First-principles data

compound & symmetry & system & method & result & observed \\
\hline
monoclinic InTi$_{3}$N$_{5}$ & P2/m & - & r²SCAN & calculated energy band gap 0.00 eV & - \\
tetragonal ZrP$_{2}$S$_{6}$ & P4$_{2}$/m & - & r²SCAN & magnetic moment per atom 0.00 Bohr magnetons per atom & - \\
tetragonal ZrCo$_{2}$Ag & P4/nmm & - & r²SCAN & density 8.63 g/cm^3; formation energy with respect to competing phases 147 meV per atom; E$_{coh}$ 4.54 eV/atom; D(E$_{F}$) 0.56 per eV per atom & - \\
Na4WSe4S & P21/c & - & r²SCAN & E$_{form}$ -0.97 eV/atom & - \\
rhombohedral V$_{7}$O$_{12}$ & R3c & - & r2SCAN+U & E$_{form}$ -2.45 eV/atom & - \\
rhombohedral ZnHfO$_{3}$ & R$\bar{3}$ & - & r²SCAN & volume 11.5 Å³/atom & - \\
SrMg2O3 & Immm & - & r²SCAN & magnetic moment per atom 0.00 Bohr magnetons per atom & - \\
hexagonal InGa$_{3}$N$_{4}$ & P6$_{3}$mc & - & r²SCAN & bulk modulus B 180 GPa & - \\
ErNi2ScO5 & Cmc21 & - & r2SCAN+U & volume 10.6 Å³/atom & - \\
ScGaTe2Se & Pnma & - & r2SCAN+rVV10 & magnetic moment per atom 0.00 Bohr magnetons per atom & - \\
orthorhombic CaCr$_{2}$S$_{4}$ & Pnma & - & r²SCAN & largest local moment 2.75 Bohr magnetons; spontaneous magnetization 0.00 T; E(lowest non-FM order) − E(FM) -5 meV per magnetic atom & - \\
L10 FePd & - & double counting: fixed, bands: r2scan, kelvin: 600 & r2SCAN+DMFT at 600 K with a fixed double counting & magnetic-ion contribution to the states at the poorer edge of the DMFT gap (0 if there is no gap or a wide band sets it) 0.00 %; DMFT average long-lived local moment per Fe atom 2.71 Bohr magnetons & - \\
rhombohedral Fe$_{2}$GaVO$_{6}$ & R3 & - & HSE06 & magnetic moment per atom 0.80 Bohr magnetons per atom & - \\
orthorhombic LaLuTe$_{3}$ & Pnma & - & r2SCAN+rVV10 & magnetic moment per atom 0.00 Bohr magnetons per atom & - \\
trigonal Th$_{2}$N$_{2}$Se & P$\bar{3}$m1 & - & r²SCAN & density 9.32 g/cm^3; formation energy with respect to competing phases -305 meV per atom; E$_{coh}$ 7.00 eV/atom & density 9.43 g/cm³ (Ce2O2S type, X-ray density, X-ray diffraction) \\
trigonal LiTi$_{2}$Co$_{2}$Rh$_{4}$Sn$_{3}$ & P$\bar{3}$m1 & double counting: fixed, bands: pbesol, kelvin: 600 & PBEsol+DMFT at 600 K with a fixed double counting & magnetic-ion contribution to the states at the poorer edge of the DMFT gap (0 if there is no gap or a wide band sets it) 0.00 % & - \\
Co2GeO5 & C2/m & - & r2SCAN+U & E$_{form}$ -1.22 eV/atom & - \\
orthorhombic Bi$_{2}$Se$_{3}$ & Fddd & - & r2SCAN+D4 & calculated energy band gap 0.80 eV & Bi2Se3 (trigonal layered, R-3m): band gap 0.2 eV (optical measurement) \\
MgFe4O5 & P-1 & - & r2SCAN+U & largest local moment 3.42 Bohr magnetons; E(lowest non-FM order) − E(FM) -36 meV per magnetic atom & - \\
tetragonal Th$_{4}$AuBi$_{2}$As & P4/mmm & (001)-oriented surface & r2SCAN+rVV10 & surface energy σ 0.99 J m⁻² & - \\
trigonal Zr$_{3}$N & P$\bar{3}$1m & (0001)-oriented surface & r²SCAN & vacuum work function 4.43 eV & - \\
orthorhombic Bi$_{2}$UO$_{6}$ & Immm & (011)-oriented surface & r²SCAN & surface energy σ 0.27 J m⁻² & - \\
monoclinic RhZrSbSe$_{5}$ & P2$_{1}$/m & - & r2SCAN+rVV10 & density 5.69 g/cm^3; formation energy with respect to competing phases 97 meV per atom; E$_{coh}$ 4.30 eV/atom & - \\
orthorhombic Y$_{3}$Rh$_{2}$Sb$_{3}$ & Cmcm & - & r²SCAN & magnetic moment per atom 0.00 Bohr magnetons per atom & - \\
cristobalite-type BAsO$_{4}$ & I$\bar{4}$ & - & r2SCAN+rVV10 & bulk modulus B 60 GPa & bulk modulus 49 GPa (powder, high-pressure X-ray diffraction) \\
tetragonal CoZn$_{2}$Sn & P4$_{2}$/mnm & (001)-oriented surface, no spin & r2SCAN+rVV10 & surface energy σ 1.33 J m⁻² & - \\
Sc2FeCoRu2Sb2 & P-4m2 & - & r²SCAN & magnetic moment per atom 0.00 Bohr magnetons per atom & - \\
tetragonal Fe$_{7}$Al$_{8}$ & P4/mmm & - & r²SCAN & largest local moment 2.27 Bohr magnetons; spontaneous magnetization 0.09 T; absolute value of the spin polarization at E$_{F}$ 3 % & - \\
rhombohedral Mn$_{2}$CuBe$_{7}$Al$_{2}$ & R$\bar{3}$m & double counting: fixed, bands: r2scan, kelvin: 600 & r2SCAN+DMFT at 600 K with a fixed double counting, paramagnetic & calculated paramagnetic-phase band gap from dynamical mean-field theory 0.0 eV; largest persistent on-site moment along one axis in the paramagnetic DMFT solution 0.60 Bohr magnetons; largest equal-time local moment ⟨m_z²⟩^(1/2) from dynamical mean-field theory (DMFT) 2.00 Bohr magnetons & - \\
orthorhombic AuVCl$_{6}$ & Cmcm & - & r2SCAN+U+rVV10 & magnetic moment per atom 0.00 Bohr magnetons per atom & - \\
hexagonal Nb$_{4}$GaC$_{3}$ & P6$_{3}$/mmc & (10$\bar{1}$0)-oriented surface & r²SCAN & vacuum work function 3.82 eV & - \\
cubic NiMnTe & F$\bar{4}$3m & - & r²SCAN & density 7.45 g/cm^3; E$_{coh}$ 3.71 eV/atom; D(E$_{F}$) 0.035 per eV per atom & - \\